We ran PBE+D3(BJ) on a selenium atom occupying a chlorine lattice site in H₆AlO₄Cl (C2/c) (1 of 4 replaced) (remark: doubtful: it includes the strain energy of another functional's geometry) and found that its substitutional energy is 3.33 eV. We ran PET-OMat-S (machine-learned potential) on PtNi₂(100) surface (I4/mmm) (5.3 Å thick) and found that its surface energy γ is 2.06 J/m2. We ran DFT (PBEsol) on CoAgCu₂(112̄0) surface (P6̄m2) (3.9 Å thick) and found that its density of states within about 0.2 eV of the Fermi energy is 0.611 states/eV per atom, its DOS spin polarization near E_F is -54.00 % and its maximum spin magnetic moment on a single atom is 1.847 μ_B. We ran rSCAN on a silicon atom occupying a nitrogen lattice site in wurtzite indium nitride (25% Si-doped) and found that its calculated occupied-unoccupied gap is 0.000 eV. We ran DFT (PBE) on a neutral nitrogen vacancy defect in TaMoN (P4/nmm) (24-atom cell, μ_i = μ_i(pure element)) and found that its ΔE_f is 2.80 eV. We ran DFT (PBE) on the (11-20) surface of MgCdSe2 (P3m1) (6.5 Å film) and found that its surface energy γ is 0.34 J/m2. We ran optB88-vdW on a sheet of InGaSe2 (P63mc) (2 layers) and found that its electron effective mass m* is 0.14 m_e. We ran DFT-LDA on layered hexagonal aluminum nitride(112̄0) surface (8.3 Å thick) and found that its VBM depth below vacuum is 4.98 eV. Measurements on AlN (P63mc) find an ionisation energy of 9.5 eV (air-exposed epitaxial film, unchanged after sputter and anneal, synchrotron ARUPS). When B1 lithium fluoride is calculated with PBE+D3(BJ), the calculated direct band gap is 9.183 eV. Experimentally, it has a band gap of 14.2 eV. We ran DFT (PBE) on NiCuSe₂S₂ (P2/m) and found that its density of states within about 0.2 eV of the Fermi energy is 0.540 states/eV per atom. We ran DFT (PBEsol) on potassium antimonide(0001) surface (P6₃/mmc) (16.0 Å thick) and found that its surface energy γ is 0.20 J/m2. We ran HSE06@PBE on GaS (R-3m) and found that its calculated direct band gap is 2.484 eV. Experimentally, GaS (3-layer polytype, R-3m) has a band gap of 2.55 eV (film, room-temperature photoluminescence). When Hf₃AlN(110) surface (Cmcm) (6.3 Å thick) is calculated with RPBE, the work function Φ is 2.92 eV. We ran DFT (PBEsol) on a (111) film of Fe3Ge (about 8 Å thick, with Os for the outermost Fe) and found that its avg. NN distance r_NN is 2.510 Å, its thickness excluding van der Waals radii is 6.919 Å and its minimum distance d_min from a substitution site to any atom in the rest of the slab is 2.555 Å. When a neutral hydrogen vacancy defect in potassium hexahydridoplatinate (Fm3̄m) (36-atom host supercell) is calculated with PBE0@PBE (remark: doubtful), the calculated largest energy gap near the Fermi level is 2.422 eV. We ran PET-OMat-S (machine-learned potential) on B27-titanium monoboride and found that its formation enthalpy is -0.84 eV atom⁻¹. In the lab, TiB (Pnma) shows a formation enthalpy of -160.25 kJ/mol (298 K).